{"compound": "Ca4AsSbO", "space_group": "I4mm", "system": "+0.8% biaxial strain in the (100) plane", "method": "GGA-PBEsol", "energy difference ΔE with respect to the unstrained lattice [meV per atom]": 0.956, "avg. in-plane stress (+ = tension) [GPa]": 0.886}
{"compound": "NaIH6", "space_group": "R-3m, rhombohedral", "method": "vdW-DF-C09", "calculated direct band gap [eV]": 1.242}
{"compound": "Co4NiPd3Si4", "space_group": "I-42m, tetragonal", "method": "r²SCAN", "magnetization M [μB per atom]": 0.40}
{"compound": "RbBeCl3", "space_group": "Cmc2_1, orthorhombic", "method": "r2SCAN+D4", "volume [Å³ per atom]": 26.1}
{"compound": "HfTeSe", "space_group": "C2/m, monoclinic", "method": "rVV10", "volume [Å³ per atom]": 28.8}
{"compound": "Be2GeSiP4", "space_group": "I-4, tetragonal", "method": "PBE0", "calculated direct band gap [eV]": 2.590}
{"compound": "Ga3Al2PAs4", "space_group": "R3m, rhombohedral", "method": "GFN1-xTB (tight binding)", "second-order elastic constant C44 [GPa]": 27.35, "Poisson's ratio (Hill)": 0.288, "empirically estimated Vickers hardness [GPa]": 4.673, "polycrystalline longitudinal elastic wave velocity vl [km s⁻¹]": 4.897, "polycrystalline transverse sound velocity [km s⁻¹]": 2.671, "Debye temperature from elastic constants [K]": 313.1}
{"compound": "SnVS3Se", "space_group": "P3m1, trigonal", "system": "same cell size and shape as SnTaS3Se", "method": "rVV10", "magnetization M [μB per atom]": 0.18}
{"compound": "WGa", "space_group": "Cmcm, orthorhombic", "method": "HISS", "calculated band gap Eg [eV]": 0.00}
{"compound": "Li3ClBr2", "space_group": "Imm2, orthorhombic", "method": "r²SCAN", "length of lattice vector a [Å]": 4.050, "b-axis lattice constant [Å]": 12.16, "c [Å]": 5.703, "density [g cm⁻³]": 2.556, "nearest-neighbor distance averaged over all atoms [Å]": 2.425, "avg. distance from Br to its 4 NNs [Å]": 2.526}
{"compound": "SrSi2-type BaSi2", "method": "r²SCAN", "length of lattice vector a [Å]": 6.740, "density [g cm⁻³]": 4.197, "nearest-neighbor distance averaged over all atoms [Å]": 2.766, "avg. distance from Ba to its 8 NNs [Å]": 3.402, "lab value": "a = 6.715 Å; BaSi2 (orthorhombic BaSi2 type, Pnma): density 3.68 g/cm³"}
{"compound": "HfPtPd2", "space_group": "P4/mmm, tetragonal", "method": "GGA-PBEsol", "remark": "without LO-TO splitting", "top zone-centre optical mode [cm^-1]": 201}